Na$_{2}$PtH$_{6}$ (Fm-3m) (under biaxial strain of +2% in the (001) plane) was studied in PET-OMat-S+D3(BJ) (machine-learned potential), where its mean atomic volume equals 10.3 Å3/atom.
Within PET-OMat-S (machine-learned potential), PbZn$_{6}$S$_{7}$ (R3m) is found to have a mean atomic volume of 21.9 Å3/atom.
Ta$_{5}$Ge$_{3}$ (I4/mcm) (under biaxial strain of +0.75% in the (001) plane) was studied in DFT-PBE, where its mean atomic volume equals 17.0 Å3/atom.
Within DFT-PBEsol, InAl$_{2}$As$_{3}$ (I-4m2) is found to have a mean atomic volume of 24.6 Å3/atom.
Rb$_{2}$ScAgBr$_{6}$ (P4/mmm) (P4/mmm ordering, 33% unlike pairs) was studied in PET-OMat-S+D3(BJ) (machine-learned potential), where its mean atomic volume equals 32.9 Å3/atom.
cubic barium zirconium oxide (Pm-3m) was studied in DFT-PBEsol, where its mean atomic volume equals 14.9 Å3/atom. Measurements on BaZrO3 (Pm-3m) find a volume of 14.73 Å³/atom (diffraction).
Li$_{2}$BiNbO$_{6}$ (Amm2) (+1.5% [010] uniaxial strain) was studied in DFT-PBE, where its mean atomic volume equals 15.5 Å3/atom.
Within DFT-PBEsol, Hg$_{2}$ZnS$_{2}$Se (I-4m2) is found to have a mean atomic volume of 24.3 Å3/atom.